DFT results

* TaWMo3As5 in P3m1, No. 156: DFT-PBEsol atomic volume 16 Å³/atom
* Nb3Mo3NiAl in Pmm2: PET-OMat-S (machine-learned potential) (remark: without LO-TO splitting) top zone-centre optical mode 337 1/cm
* Si2GeSn in Pmm2, +4.5% shear strain between [100] and [001]: PBE0 calculated minimum direct energy gap 1.475 eV
* wurtzite CdSe in P63mc: PBE+D3(BJ) (remark: without LO-TO splitting) top zone-centre optical mode 185 1/cm
* Nb2Mo in P-3m1, No. 164: DFT-PBEsol near-Fermi-level density of states (DOS, window half-width ≈ 0.2 eV) 0.846 states/eV per atom
* CdZn2S3 in Imm2, +1% biaxial strain in the (100) plane: DFT-PBEsol energy relative to the unstrained structure 1.975 meV per atom, average of the two in-plane principal stresses (tension taken as positive) 1.326 GPa
* MoSeS in P-6m2, No. 187, under biaxial strain of +1.5% in the (0001) plane, other dimensions fixed: GFN1-xTB (tight binding) (remark: doubtful: it relaxed to a cell whose proportions differ from the given one's by over 8%) hole effective mass mh* harmonically averaged over directions 1.272 m₀, energy relative to the unstrained structure 4.524 meV per atom, average of the two in-plane principal stresses (tension taken as positive) 2.454 GPa
* In2Ga3BSb6 in Pmm2, No. 25: DFT-PBEsol D_calc 5.755 g/cc, mean NN distance 2.556 Å, cell length a 4.287 Å, unit-cell edge length b 13.06 Å, length of lattice vector c 6.080 Å, mean distance d_avg of the 4 nearest atoms from the B site 2.379 Å
* ordered Ga0.5Al0.5N in R3m, No. 160, +6.75% shear, axes [11-20] and [1-100]: DFT-PBEsol (remark: without LO-TO splitting) top zone-centre optical mode 709 1/cm
* WC-type CrC, -3% biaxial strain parallel to (0001): PW91 near-Fermi-level density of states (DOS, window half-width ≈ 0.2 eV) 0.288 states/eV per atom, Fermi-surface average of vF 3.974 10⁵ m/s, energy relative to the unstrained structure 34.78 meV per atom, average of the two in-plane principal stresses (tension taken as positive) -22.52 GPa
* cubic SrHfO3 in Pm-3m, at 6 GPa: DFT (LDA) calculated minimum direct energy gap 3.815 eV [experimental value: SrHfO3 (Pnma): band gap 6.1 eV (film, spectroscopic ellipsometry)]
* InGaO3 in R3c, No. 161: SevenNet-l3i5 (machine-learned potential) atomic volume 12 Å³/atom [experimental value: InGaO3 (P63/mmc): volume 11.42 Å³/atom (diffraction)]
* CoCu in R-3m, No. 166: DFT-PBE magnetic moment 0.8 μB/atom
* Ti3Hf in P63/mmc: MACE-MPA-0 (machine-learned potential) formation energy per atom 0.0 eV per atom
* ordered Hf0.5Zr0.5Se2 in P-4m2, No. 115: optB86b-vdW (remark: without LO-TO splitting) top zone-centre optical mode 232 1/cm
* CaPd2P2 in I4/mmm, No. 139, +3% biaxial strain parallel to (001): DFT-PBEsol calculated electronic band gap 0.0 eV [experimental value: unstrained CaPd2P2 (ThCr2Si2 type, I4/mmm): band gap 0 eV (a metal, no gap)]
* ordered In0.5Ga0.5S in P-6m2, No. 187: HSE06@PBE calculated electronic band gap 1.8 eV
* MgHgSe2 in P3m1: DFT-PBE G_VRH 14.31 GPa, VRH-averaged elastic modulus E 38.69 GPa, elastic constant C11 64.92 GPa, elastic constant C12 37.26 GPa, elastic constant C13 29.15 GPa
* NbWS2Se2, sheet: revPBE near-Fermi-level density of states (DOS, window half-width ≈ 0.2 eV) 0.520 states/eV per atom
* CuAu-ordered InGaSb2 in P-4m2: DFT (LDA) bulk modulus K 52 GPa
* WMo2S6, two-dimensional (2D) nanosheet, +3.6% in-plane biaxial strain: DFT-PBE hole effective mass mh* harmonically averaged over directions 1.887 m₀, energy relative to the unstrained structure 35.95 meV per atom, average in-plane stress (tensile positive) 5.236 N/m
* NbZrV2Si4 in Pmm2, No. 25: TPSS near-Fermi-level density of states (DOS, window half-width ≈ 0.2 eV) 0.675 states/eV per atom
* WMoS4 in P-6m2: DFT (LDA) G_VRH 53.44 GPa, VRH-averaged elastic modulus E 127.5 GPa, elastic constant C11 260.8 GPa, elastic constant C12 61.95 GPa, elastic constant C13 13.20 GPa
* HfGe2TiO8 in C2/m, No. 12: GW (G₀W₀@PBE) calculated electronic band gap 3.1 eV